Computed values

PBE predicts that MnS (P63/mmc) (at 9 GPa) has a relative volume change of -18.62 %.
PBEsol predicts that AgCo3 (Pmmm, No. 47) has a magnetic moment of 1.24 μB per atom.
rVV10 gives Ge4STeSe2 (Pm) (-1.5% biaxial strain in the (001) plane) a volume of 25.1 Å³/atom.
PBE gives cubic perovskite barium tin oxide (started as P4mm) (remark: doubtful: it includes the strain energy of another functional's geometry) a formation enthalpy of -2.11 eV/atom.
HSEsol predicts that AlGaAsSb (Pmm2, No. 25) (remark: doubtful: the step to a band edge, which was taken from another method's bands, may not hold here) has a calculated direct gap Eg,dir of 0.977 eV.
PBEsol gives YAlO3 (P3m1, No. 156) (at 4.5 GPa) an electron effective mass of 0.38 m_0.
revPBE predicts that epsilon-titanium dihydride (+1% biaxial strain in the (110) plane) has a lowest Γ-point phonon frequency excluding acoustic modes (imaginary reported as negative) of 1068 1/cm.
r2SCAN gives WTi2Ge6 (C222, No. 21) a lattice parameter along the a axis of 4.891 angstrom, a lattice parameter b of 8.478 angstrom, a cell length c of 6.704 angstrom, a crystal density of 8.545 g/cm³, an avg. NN distance rNN of 2.633 angstrom and a shortest bond length from W to its first coordination sphere of 2.654 angstrom.
rSCAN predicts that 1T-palladium diselenide (at 3 GPa) has a D(E) averaged from about 0.2 eV below to about 0.2 eV above EF of 0.386 states/eV per atom and an avg. Fermi velocity vF of 5.764 10⁵ m/s.
r2SCAN predicts that Pb2TiSnO6 (P4/mmm) (remark: doubtful: it includes the strain energy of another functional's geometry) has a formation enthalpy of -2.10 eV/atom.
As measured, FeBO3 (R-3c) has a volume of 8.95 Å³/atom (diffraction). PBEsol gives calcite-type ferric borate (spins ferromagnetic) a volume of 9.0 Å³/atom.
PBEsol predicts that CdCoSb2S2 (Pm, No. 6) has a volume of 20.6 Å³/atom.